cubic LaAlO3, under +2.25% shear between [001] and [110] by GW (G0W0 from PBEsol) → computed energy gap 4.8 eV [observed: unstrained LaAlO3 (amorphous): band gap = 5.6 eV]
Li2RhScO4 (#164) by WC → computed energy gap 1.0 eV
Sn2GeSiO6 (#146) by HSE06@PBE → computed energy gap 2.7 eV
In2NP (#123) by PBE → computed energy gap 0.0 eV
HgZn5Te6 (Cm), -1% biaxial strain in the (100) plane by HSE06@PBE → computed energy gap 1.7 eV
CuPt-ordered Ga2PAs (#160) by HSEsol → computed energy gap 1.5 eV [observed: Ga2PAs (alloy, F-43m): band gap = 2.0 eV (300 K)]
Ti6CN5 (#10), ε_biax = +2.4% in the (001) plane, all other strains zero by PBE → computed energy gap 0.0 eV
AlSb, ε_[110] = -2.4%, uniaxial by HSE06 → computed energy gap 1.6 eV [observed: unstrained AlSb (sphalerite, F-43m): band gap = 1.58 eV (300 K, indirect)]
L11 NiCu, P = 2 GPa by rev-vdW-DF2 → computed energy gap 0.0 eV
NiPSe3 (#12) by rev-vdW-DF2 (remark: doubtful: the gap is so narrow that the bands may be crossed or inverted) → computed energy gap 0.0 eV [observed: optical gap = 1.2 eV]
MgHg2BeS4 (P3m1) by HSE06@PBE → computed energy gap 1.2 eV
GeSiO4 (#65), (001)-plane biaxial strain: +0.75% by PBE0@PBE → computed energy gap 5.2 eV
La2ScTl9 (#164) by LDA → computed energy gap 0.0 eV
VSn2NbSe8 (#10) by PBE+D3(BJ) → computed energy gap 0.0 eV
Sn2STe (#6), (010)-plane biaxial strain: +0.75% by HSE06 → computed energy gap 0.0 eV
Mg7ZnO8 (P2/m) by LAK → computed energy gap 4.6 eV
Ge4SSe2Te (#6), (001)-plane biaxial strain: +2.25% by GW (G0W0 from PBE) → computed energy gap 1.2 eV
KLaHf2O6 (#38) by PBE → computed energy gap 3.6 eV
ZrO2 (P42/nmc), -2.25% uniaxial strain along [110] by GW (G0W0 from PBE) → computed energy gap 5.5 eV [observed: unstrained ZrO2 (tetragonal, P42/nmc): band gap = 5.8 eV]
NaAlHf2O6 (#123) by LDA → computed energy gap 0.0 eV
WTaCAl (#160) by r2SCAN → computed energy gap 0.0 eV
Mo2SSe3 (#156) by MS2 → computed energy gap 0.6 eV
LiGaO2 (P3m1) by GW (G0W0 from PBE) → computed energy gap 2.5 eV [observed: LiGaO2 (Pna21): band gap = 5.2 eV]
β-Sn-type InSb, (001)-plane biaxial strain: +0.8% by PBEsol → computed energy gap 0.0 eV [observed: unstrained InSb (F-43m): band gap = 0.16 eV]